## NaLaZrO4 (Pnma)
DFT (r2SCAN) results
total magnetic moment per atom: 0.00 μB per atom

## SrAlSiH (P-3m1)
DD-r2SCANH with spin-orbit coupling results
calculated band gap E_g: 0.75 eV
experiment: SrAlSiH (P3m1): band gap 0.63 eV (powder, optical absorption)

## BaSn4 (P6/mmm)
DFT (r2SCAN) results
calculated density: 6.44 g/cm³
ΔE vs. competing phases: 82 meV/atom
cohesive energy (E_coh): 3.35 eV atom⁻¹
D(E_F): 0.42 per eV per atom

## In11Ta4F24 (P-1), wavelength: 633, thickness: 10
r2SCAN+rVV10 results
a*: -1
CIELAB yellow-blue coordinate b*: -1
C* (CIE L*C*h): 1
solar absorptance α_s (flat surface): 47 %
light transmittance τ_v of a layer of thickness 10 nm under daylight illumination: 53 %
hyperbolic bandwidth: 0.92 eV

## dilithium tetrafluoroberyllate (Pnma)
DFT (r2SCAN) results
atomic volume: 12.5 Å^3/atom
experiment: Li2BeF4 (R-3): volume 10.82 Å³/atom (diffraction)

## BeScF5 (I-4), temperature: 300
Boltzmann equation in PET-MAD (on a structure that the potential relaxed and DFT didn't) results
phonon MFP at 50% of cumulative κ_L at 300 K from the Boltzmann transport equation with an MLIP: 12.4 nm

## RbMnAs (P4/nmm)
r2SCAN+rVV10 results
total magnetic moment per atom: 0.00 μB per atom

## LiCdAsS3 (Cc)
DFT (r2SCAN) results
calculated density: 3.67 g/cm³
ΔE vs. competing phases: 17 meV/atom
cohesive energy (E_coh): 3.12 eV atom⁻¹

## HfZrF8 (P-42m), temperature: 300
PET-MAD, anharmonic (SCPH), at 300 K, on a structure that the potential relaxed and DFT didn't results
SCPH atomic volume at 300 K using a machine learning interatomic potential: 11.03 Å^3/atom

## CsLi2BAs2 (I4/mmm)
r2SCAN+rVV10 results
atomic volume: 23.9 Å^3/atom

## BaVO3F (Pnma)
hybrid DFT (HSE06) results
calculated lowest direct bandgap: 4.63 eV

## Lu2CBr2 (P-3m1)
HSE06+D3 results
E_form: -1.51 eV atom⁻¹

## tantalum dihydride (Fm-3m)
PBEsol, quasi-harmonic to first order results
average linear thermal expansion coefficient at 300 K (PBEsol): 5.8 ppm/°C
mean linear CTE (300–1000 K, PBEsol): 9.4 ppm/°C
average Grüneisen parameter at 300 K (PBEsol): 1.58

## RbSb3Se5 (Pnma)
r2SCAN+rVV10 results
static ε_r: 56.8

## alpha-TeO2 (P41212)
r2SCAN, averaged at 300 K results
⟨m_h*⟩: 2.38 m_e

## IrAsS (Pmn21)
DFT (r2SCAN) results
total magnetic moment per atom: 0.00 μB per atom

## Zn3Al (Pm-3m)
linear response in PBEsol results
λ_ep: 0.48

## CsKLiGaF6 (F-43m)
PBEsol, of the electrons alone, at long wavelengths results
refractive index n: 1.533
birefringence: 0.000

## Li2CaTa2O7 (I4/mmm)
a calculation of effective masses (r2SCAN on HSE06's structure, without spin-orbit coupling) results
hole effective mass in the heaviest direction: 6.26 m_e
splitting between the top two valence bands at the VBM: 0.11 eV
minimum CB to CB+1 separation ΔE_min around the CBM: 0.12 eV
minimum splitting between the top two valence bands near the VBM: 0.00 eV

## ScMgPt2 (Fm-3m)
DFT (r2SCAN) results
hyperbolic bandwidth: 0.00 eV
C* (CIE L*C*h): 29
CIE 1976 lightness (L*): 84
a*: 5
CIELAB yellow-blue coordinate b*: 29
smallest principal value of ħω_p: 7.57 eV

## Na3AlP2 (Ibam)
HSE06+D3 results
E_form: -0.62 eV atom⁻¹

## In2Pb4Sn (R-3m)
DFT (LDA) results
total magnetic moment per atom: 0.00 μB per atom

## CaAg2 (P63/mmc)
DFT (r2SCAN) results
calculated density: 6.43 g/cm³
ΔE vs. competing phases: 18 meV/atom
cohesive energy (E_coh): 2.87 eV atom⁻¹
D(E_F): 0.38 per eV per atom

## Ni3PbBiSe2 (R-3m)
DFT (r2SCAN) results
calculated density: 9.46 g/cm³
cohesive energy (E_coh): 3.67 eV atom⁻¹
D(E_F): 0.293 per eV per atom